DFT results

DFT (r2SCAN) run on BaO₂ (space group Pa3̄, cubic) finished: net spin moment = 0.00 μB per atom
r2SCAN+rVV10 run on Sc₂SeS₂ (space group Fdd2, orthorhombic), no spin finished: theoretical density = 3.53 g/cc, E_coh per atom = 5.57 eV atom⁻¹
r2SCAN+rVV10 run on SiSe (space group Pnma, orthorhombic), (210) facet finished: surface energy γ = 0.15 J/m^2
DFT-PBEsol run on Sc₄CSb₂ (space group I4/mmm, tetragonal), wavelength: 633, thickness: 10 finished: ⟨σ_abs⟩/V over the 400–700 nm band for a small sphere in H₂O = 11.9 μm² per μm³, ⟨σ_abs⟩/V over the 700–1350 nm band for a small sphere in H₂O = 9.2 μm² per μm³, ⟨ε2^inter⟩ (λ = 800–2500 nm) = 23.6
DFT (r2SCAN) run on ZnNdSbO (space group P4/nmm, tetragonal) finished: theoretical density = 6.93 g/cc, decomposition energy (negative if stable) = -46 meV atom⁻¹
perturbation theory for the Raman spectrum (r2SCAN, on rev-vdW-DF2's modes) run on N2O (space group Pnma) finished: area fraction of the strongest peak in the Raman spectrum = 34 %
r2SCAN+U run on NbCrCa₂O₆ (space group P2₁/c, monoclinic), (001) facet finished: surface energy γ = 1.42 J/m^2
DFT (r2SCAN) run on CoPrBN (space group P4/nmm, tetragonal) finished: G-modulus = 87 GPa, Young's modulus = 226 GPa
DFT (r2SCAN) run on HfZrO (space group P21/c), (12-2) surface finished: work function Φ = 3.39 eV
r2SCAN+rVV10 run on Zn₃Te₂Se (space group Cc, monoclinic) finished: atomic volume = 26.1 A^3/atom
DFT (r2SCAN) run on TiHf₂O₆ (space group Pbcn, orthorhombic) finished: theoretical density = 8.08 g/cc, decomposition energy (negative if stable) = 22 meV atom⁻¹, E_coh per atom = 7.45 eV atom⁻¹
r2SCAN with the coupling to phonons run on TiSc₄N₅ (space group I4/mmm, tetragonal) finished: r2SCAN electronic specific heat coefficient γ, including any spin-orbit correction = 5.10 mJ/(mol K²)
r2SCAN, from the Fermi surface run on CrSi2-type TaGe₂ finished: average Drude plasma frequency = 3.84 eV
DFT (r2SCAN) run on Y2MgZn3 (space group P-3m1) finished: atomic volume = 20.8 A^3/atom
hybrid DFT (HSE06) run on CuBS2 (space group I-42d) finished: theoretical Eg^dir = 2.76 eV; vs observed: optical gap = 3.61 eV (at an unstated temperature, by diffuse reflectance, on a powder)
r2SCAN+rVV10 run on orthorhombic V₂O₅ (space group Pmmn, orthorhombic) finished: enthalpy of formation = -2.51 eV atom⁻¹; vs observed: formation enthalpy = -1550 kJ/mol (298 K, Kubaschewski thermochemical tables)